Simulation summary

According to DD-RSH-CAM, chromium at the indium position in orthorhombic InS (on 1 of 16 sublattice sites) (remark: doubtful) has a calculated widest band gap in the vicinity of the Fermi level of 1.149 eV and a calculated HOMO-LUMO energy gap ΔEHL of 1.149 eV. In the lab, undoped InS (β, orthorhombic, Pnnm) shows a band gap of 2.07 eV (indirect).
At the r²SCAN+D3(BJ) level, niobium at the zirconium position in ordered ZrBr2.5Cl0.5 (space group Amm2) (on 1 of 8 sublattice sites) (remark: doubtful: the result may have an error that comes from the set-up or the analysis) shows a calculated widest band gap in the vicinity of the Fermi level of 0.255 eV.
According to mBEEF, sodium at the hafnium position in HfGeO4 (space group C2/c) (on 1 of 4 sublattice sites) has a calculated widest band gap in the vicinity of the Fermi level of 3.143 eV and a calculated HOMO-LUMO energy gap ΔEHL of 0.556 eV.
According to r²SCAN+D3(BJ), scheelite-type LuVO4 (space group I41/a) has a calculated widest band gap in the vicinity of the Fermi level of 2.946 eV and a calculated HOMO-LUMO energy gap ΔEHL of 2.946 eV. When LuVO4 (I41/amd) is measured, the band gap is 3.8 eV (single crystal).
According to HSE06, a neutral K-on-Ag antisite in KMgAgSe2 (space group Cmme) (30-atom cell) has a calculated widest band gap in the vicinity of the Fermi level of 2.681 eV and a calculated HOMO-LUMO energy gap ΔEHL of 2.681 eV.
At the HSE06 level, gallium at the indium position in MgCuInTe3 (space group Cm) (on 1 of 6 sublattice sites) shows a calculated widest band gap in the vicinity of the Fermi level of 1.338 eV and a calculated HOMO-LUMO energy gap ΔEHL of 1.338 eV.
At the HSE06 level, sulfur at the oxygen position (site 1 of 3) in KGaCr2O8 (space group C2/m) (on 1 of 24 sublattice sites) shows a calculated widest band gap in the vicinity of the Fermi level of 2.742 eV and a calculated HOMO-LUMO energy gap ΔEHL of 2.742 eV.
According to HSE06, a neutral titanium monovacancy (site 2 of 3) in SrPb2Ti3O9 (space group Pm) (30-atom supercell) has a calculated widest band gap in the vicinity of the Fermi level of 2.317 eV and a calculated HOMO-LUMO energy gap ΔEHL of 2.317 eV.
According to PBEsol, antimony at the tellurium position (next to 3 Cd and 1 Zn) in ordered Cd0.8Zn0.2Te (space group I-4) (on 1 of 15 sublattice sites) has a calculated widest band gap in the vicinity of the Fermi level of 0.642 eV and a calculated HOMO-LUMO energy gap ΔEHL of 0.000 eV. Experimentally, Cd0.8Zn0.2Te (alloy, F-43m) has an optical gap of 1.57 eV (300 K, transmission cut-on energy, optical transmission).
According to HISS, Sn2Ge3Si7 (space group Pm) has a calculated widest band gap in the vicinity of the Fermi level of 1.117 eV and a calculated HOMO-LUMO energy gap ΔEHL of 1.117 eV.
According to PBEsol, a neutral arsenic antisite on the phosphorus site (site 2 of 4) in Ga7P4As3 (space group Cm) (42-atom supercell) has a calculated widest band gap in the vicinity of the Fermi level of 1.040 eV and a calculated HOMO-LUMO energy gap ΔEHL of 1.040 eV.
According to HSE06, Ag3CdBi8S15 (space group P1) (near configuration) has a calculated widest band gap in the vicinity of the Fermi level of 1.175 eV and a calculated HOMO-LUMO energy gap ΔEHL of 0.000 eV.
According to HISS, a neutral selenium antisite on the indium site (site 7 of 8) in a sheet of In8Te2Se3S3 (32-atom supercell) (remark: doubtful: the cell, or its vacuum, may be too small for this result) has a calculated widest band gap in the vicinity of the Fermi level of 1.726 eV and a calculated HOMO-LUMO energy gap ΔEHL of 1.726 eV.
According to HSE06, In substituting for Hg in CdHgZn2Se4 (space group Pmm2) (1 in 4) has a calculated widest band gap in the vicinity of the Fermi level of 1.220 eV and a calculated HOMO-LUMO energy gap ΔEHL of 0.000 eV.
At the HSE06 level, a neutral antimony antisite on the indium site (next to 2 P and 2 Sb) in In5AlP4Sb2 (space group Pmm2) (24-atom supercell) shows a calculated widest band gap in the vicinity of the Fermi level of 0.222 eV, a calculated HOMO-LUMO energy gap ΔEHL of 0.222 eV, a total magnetic moment per cell of 0.000 μ_B and a largest atomic spin magnetic moment of 0.000 μ_B.
According to HSE06, Mn2SCl2 (space group C2/m) has a calculated widest band gap in the vicinity of the Fermi level of 3.822 eV, a calculated HOMO-LUMO energy gap ΔEHL of 3.822 eV and a largest atomic spin magnetic moment of 4.541 μ_B.
According to GAM, Rb2KAu3Bi2 (space group R-3m) has a calculated widest band gap in the vicinity of the Fermi level of 1.047 eV and a calculated HOMO-LUMO energy gap ΔEHL of 1.047 eV.
According to SG4, Mg2Sc3GaO8 (space group Cm) has a calculated widest band gap in the vicinity of the Fermi level of 3.497 eV and a calculated HOMO-LUMO energy gap ΔEHL of 3.497 eV.
At the r2SCAN level, gallium at the scandium position in delafossite ScCuO2 (space group R-3m) (on 1 of 7 sublattice sites) shows a calculated widest band gap in the vicinity of the Fermi level of 2.510 eV and a calculated HOMO-LUMO energy gap ΔEHL of 2.510 eV. Experimentally, undoped ScCuO2 (3-layer polytype, R-3m) has an optical gap of 3.88 eV (powder, UV-vis absorption spectra).
According to HISS, GaAlB2N4 (space group P3m1) has a calculated widest band gap in the vicinity of the Fermi level of 5.344 eV and a calculated HOMO-LUMO energy gap ΔEHL of 5.344 eV.
At the PBEsol level, manganese at the zirconium position in ZrGeO4 (space group C2/c) (on 1 of 4 sublattice sites) (remark: doubtful: it relaxed to a cell whose proportions differ from the given one's by over 8%) shows a calculated widest band gap in the vicinity of the Fermi level of 1.252 eV and a calculated HOMO-LUMO energy gap ΔEHL of 1.252 eV.
According to PBEsol, a neutral selenium monovacancy (next to 3 Cd and 1 Mg) in Mg2Cd2Se3Te (space group Cm) (32-atom supercell) has a calculated widest band gap in the vicinity of the Fermi level of 1.316 eV and a calculated HOMO-LUMO energy gap ΔEHL of 1.316 eV.
At the HSE06 level, K3AlO3 (space group C2/m) shows a calculated widest band gap in the vicinity of the Fermi level of 4.525 eV and a calculated HOMO-LUMO energy gap ΔEHL of 4.525 eV.
At the PBEsol+D3 level, Al substituting for Si in SnSiO4 (space group Cmmm) (1 in 4) shows a calculated widest band gap in the vicinity of the Fermi level of 2.163 eV and a calculated HOMO-LUMO energy gap ΔEHL of 0.000 eV.
At the HSE06 level, gallium at the cadmium position (site 1 of 3) in Cd3Zn3Se2Te4 (space group P3m1) (on 1 of 12 sublattice sites) (remark: doubtful: the k-mesh, or the interpolation on it, may be too coarse) shows a calculated widest band gap in the vicinity of the Fermi level of 0.945 eV.
At the HSE06 level, Y substituting for Th (4-fold site) in Th3N4 (space group R-3m) (1 in 21) shows a calculated widest band gap in the vicinity of the Fermi level of 2.363 eV and a calculated HOMO-LUMO energy gap ΔEHL of 0.000 eV. Experimentally, undoped Th3N4 (R-3m) has a band gap of 1.7 eV.
According to r2SCAN, P substituting for Te (site 1 of 4) in MgBeCd2Te4 (space group P1) (1 in 16) has a calculated widest band gap in the vicinity of the Fermi level of 1.900 eV and a calculated HOMO-LUMO energy gap ΔEHL of 0.000 eV.
According to HSE06, GeSi5 (space group R3) has a calculated widest band gap in the vicinity of the Fermi level of 0.942 eV and a calculated HOMO-LUMO energy gap ΔEHL of 0.942 eV.
According to TM, CsBiNb2O7 (space group Pmc21) has a calculated widest band gap in the vicinity of the Fermi level of 2.744 eV and a calculated HOMO-LUMO energy gap ΔEHL of 2.744 eV.
At the r2SCAN level, tin at the antimony position in Sr3SbBr3 (space group Pm-3m) (on 1 of 4 sublattice sites) shows a calculated widest band gap in the vicinity of the Fermi level of 1.357 eV and a calculated HOMO-LUMO energy gap ΔEHL of 0.000 eV.
According to PBE0, Mg3SeTe2 (space group Cc) has a calculated widest band gap in the vicinity of the Fermi level of 3.810 eV and a calculated HOMO-LUMO energy gap ΔEHL of 3.810 eV.
At the r²SCAN+rVV10 level, Cr substituting for Zn (site 3 of 3) in 6H-ZnS (space group P63mc) (1 in 18) shows a calculated widest band gap in the vicinity of the Fermi level of 1.193 eV and a calculated HOMO-LUMO energy gap ΔEHL of 0.000 eV. Experiment gives undoped ZnS (6H, P63mc) a band gap of 3.84 eV.